Simulation summary

IO2F in Cc | rVV10 | lowest optical-branch frequency at the BZ center (negative for an imaginary mode): 86.33 cm⁻¹
triclinic AsP$_{11}$Sr$_4$ in P1, no. 1 | PET-OMat-S (machine-learned potential) | lowest optical-branch frequency at the BZ center (negative for an imaginary mode): 34.09 cm⁻¹
orthorhombic Mo$_3$V in Immm, no. 71 | HSE06 | lowest optical-branch frequency at the BZ center (negative for an imaginary mode): 190.9 cm⁻¹
W2IrCuAl2 in F222 | HSE06 | lowest optical-branch frequency at the BZ center (negative for an imaginary mode): 97.45 cm⁻¹
chalcostibite CuSbS2 in Pnma, -0.5% biaxial strain in the (001) plane | PBEsol | lowest optical-branch frequency at the BZ center (negative for an imaginary mode): 30.56 cm⁻¹ | directionally averaged lattice thermal conductivity κ$_L$ at 300 K: 3.277 W m⁻¹ K⁻¹ | orientation-averaged phonon thermal conductivity at 300 K for isotopically pure material: 3.289 W m⁻¹ K⁻¹ [observed: unstrained CuSbS2 (Pnma): thermal conductivity = 1.5 W/(m K) (300 K)]
rhombohedral Ge$_3$Si$_2$ in R$\bar{3}$m, no. 166 | PET-OMat-S (machine-learned potential) | lowest optical-branch frequency at the BZ center (negative for an imaginary mode): 53.34 cm⁻¹
trigonal S$_5$SeSn$_3$ in P3m1, no. 156, (0001) in-plane biaxial strain of +1.5%, no out-of-plane cell relaxation | HSE06+D3(BJ) | lowest optical-branch frequency at the BZ center (negative for an imaginary mode): 25.21 cm⁻¹
rhombohedral Mg$_2$NbO$_6$Y in R3, no. 146 | r2SCAN | lowest optical-branch frequency at the BZ center (negative for an imaginary mode): 173.6 cm⁻¹ | average ε$_∞$: 4.029 | polarization-averaged long-wavelength refractive index: 2.007 | Δn (n$_e$ − n$_o$): -0.047
tetragonal Au$_3$W$_2$Zn in P4/mmm, no. 123 | PBEsol | lowest optical-branch frequency at the BZ center (negative for an imaginary mode): 48.15 cm⁻¹
MnP-type PtSi, +3% (100) biaxial strain | PBEsol | lowest optical-branch frequency at the BZ center (negative for an imaginary mode): -28.54 cm⁻¹
rhombohedral AsGa$_2$In$_5$Sb$_6$ in R3m, no. 160 | PET-OMAD-S (machine-learned potential) | lowest optical-branch frequency at the BZ center (negative for an imaginary mode): 21.78 cm⁻¹
Ti2CuAg3 in P-6m2, -1.5% biaxial strain in the (11-20) plane | r2SCAN | lowest optical-branch frequency at the BZ center (negative for an imaginary mode): 35.43 cm⁻¹